DFT results

| formula | space group | measured | functional | average volume per atom [Å3/atom] |
|---|---|---|---|---|
| Mo2S3 | P21/m | volume = 16.48 Å³/atom (diffraction) | vdW-DF-cx | 16.1 |
| rhombohedral As2 Li1 Sn2 | R-3m | - | optB86b-vdW | 23.5 |